At the PET-MAD-S 1.6 (machine-learned potential) level, Ta4ZrC4 (I4/m) shows a lowest optical phonon at the zone centre (negative if imaginary) of 130.6 cm⁻¹.
According to rev-vdW-DF2, Ti3Te2Se (C2/m) has a density of states within about 0.4 eV of the Fermi level of 0.781 states/eV per atom.
According to HSE, NdIrP (I41md) has a net moment of 1.05 μB per atom.
According to SevenNet-0 (machine-learned potential), monoclinic PtCo4Mn (P2/m, monoclinic) has a volume of 11.7 Å³ per atom.
At the GW (G0W0 from r2SCAN) level, monoclinic ScSb3Se4Te2 (Cm, monoclinic) (-3% uniaxial strain along [010]) shows a computed smallest direct gap of 1.238 eV.
According to r²SCAN, tetragonal GaLu4Cd3 (P4/mmm, tetragonal) has an energy of formation of -0.40 eV per atom.
According to r²SCAN, rhombohedral TiCaH4 (R-3m, rhombohedral) has an elastic constant C33 of 187.6 GPa, an elastic constant C44 of 61.20 GPa, a Poisson's ratio (Hill average) of 0.232, a longitudinal speed of sound in a polycrystal of 7.585 km/s, a transverse speed of sound in a polycrystal of 4.478 km/s and an elastic Debye temperature of 700.1 K.
At the GGA-PBEsol level, tetragonal Al5IrFe4 (P4/mmm, tetragonal) (+0.8% biaxial strain in the (001) plane) shows a net moment of 0.26 μB per atom.
According to HSE, trigonal Ni4NbTa (P-3m1, trigonal) has a volume of 12.6 Å³ per atom.
According to GGA-PBEsol, tetragonal Al6PtCoRu4 (P4/mmm, tetragonal) (-1% biaxial strain in the (001) plane) has a volume of 12.9 Å³ per atom.
According to GGA-PBEsol, orthorhombic Pt3Pd3V2 (Pmmm, orthorhombic) (on the lattice of Nb2Pd3Pt3) has a net moment of 0.14 μB per atom.
At the LAK level, tetragonal copper(I) tetrabromoaluminate (CuAlBr4) (I-4, tetragonal) (remark: doubtful: it includes the strain energy of another functional's geometry) shows an energy of formation of -1.18 eV per atom.
At the GGA-PBEsol level, monoclinic Co6PtIrSi4 (Pm, monoclinic) (-0.5% biaxial strain in the (001) plane) shows a computed band gap of 0.00 eV.
According to GGA-PBEsol, cubic AlCo2Mo (Fm-3m, cubic) (spins up-down-up-down) has a largest spin moment on one atom of 0.881 μB and an energy relative to the parallel start of 34.25 meV per Co atom.
According to GGA-PBEsol, tetragonal NiFe3Mn4 (P-4m2, tetragonal) (remark: doubtful) has a density of states within about 0.2 eV of the Fermi level of 0.841 states/eV per atom, a spin polarisation near the Fermi level of -15.38 % and a largest spin moment on one atom of 2.166 μB.
According to GGA-PBEsol, VFe2Ni5 (I4/mmm) (remark: doubtful) has a net moment of 0.77 μB per atom.
According to vdW-DF3-opt1, hexagonal CuSrSi (P63/mmc, hexagonal) has an energy of formation of -0.39 eV per atom.
According to PET-OMat-S (machine-learned potential), Y2Pt2O5 (P42/m) has a lowest optical phonon at the zone centre (negative if imaginary) of 96.13 cm⁻¹.
At the r2SCAN+D3(BJ)-ATM level, cubic Sc2Ca6O (Fm-3m, cubic) shows a volume of 30.7 Å³ per atom.
According to v2-sregTM, orthorhombic MoV2O8 (Cmm2, orthorhombic) has a hole mass (harmonic mean over directions) of 1.958 m_e and a median energy of the optical transitions of 4.528 eV.
At the PET-OMat-S (machine-learned potential) level, rhombohedral CrW3Zr2 (R-3m, rhombohedral) (remark: without LO-TO splitting) shows a top optical phonon of 300 cm⁻¹.
According to HSE, monoclinic silver(I) carbonate (Ag2CO3) (P21/m, monoclinic) has a computed band gap of 1.92 eV. In experiments on it, the optical gap is 2.36 eV (from a Tauc plot for an indirect gap, at an unstated temperature, by diffuse reflectance, on a powder).
According to GGA-PBEsol, Au2BiSe (R-3m) has a lowest optical phonon at the zone centre (negative if imaginary) of 33.13 cm⁻¹.
According to TASK, tetragonal SnVHf2 (P4/mmm, tetragonal) has a reflectance at 589 nm of 47.68 %, a refractive index at 589 nm of 3.202, an extinction coefficient at 589 nm of 2.612, a refractive index at 193 nm of 1.557 and an extinction coefficient at 193 nm of 2.308.
According to r²SCAN, Si5Ge6C (P3m1) has an energy of formation of 0.22 eV per atom.
According to HSE, Cu2ZnGaTe4 (I-4) has a density of states within about 0.2 eV of the Fermi level of 0.401 states/eV per atom.
According to GGA-PBEsol, triclinic SnZn2GeAsSb3 (P1, triclinic) has a volume of 28.0 Å³ per atom.
At the r²SCAN level, Au2TlInS4 (P2221) (remark: doubtful: it includes the strain energy of another functional's geometry) shows an energy of formation of -0.26 eV per atom.
According to r²SCAN, orthorhombic CuIrN4 (Cmmm, orthorhombic) has an energy of formation of 1.42 eV per atom.
According to QSGW, GeSiO4 (I41md) has a computed smallest direct gap of 7.200 eV.
At the HSEsol level, trigonal niobium subcarbide (Nb2C) (P-3m1, trigonal) (+2% biaxial strain in the (11-20) plane) shows a volume of 14.1 Å³ per atom.
According to r2SCAN+D3(BJ), AlGaTe2 (Cm) (-1.5% biaxial strain in the (001) plane) (remark: doubtful) has a mean electron mass of 0.28 electron masses.